Computed values

WC run on cubic Ni3Ga (Pm-3m), (111) slab, slab thickness = 8.1 Å finished: calculated band gap = 0.00 eV; vs experimental value: bulk Ni3Ga (Cu3Au type, Pm-3m): band gap 0 eV (a metal, no gap)
PBE run on CaAl2Si2-type BaCd2As2 (P-3m1), (10-11) surface, 7.1 Å film finished: calculated band gap = 0.67 eV; vs experimental value: bulk BaCd2As2 (P-3m1): band gap 0.73 eV (powder, photoluminescence)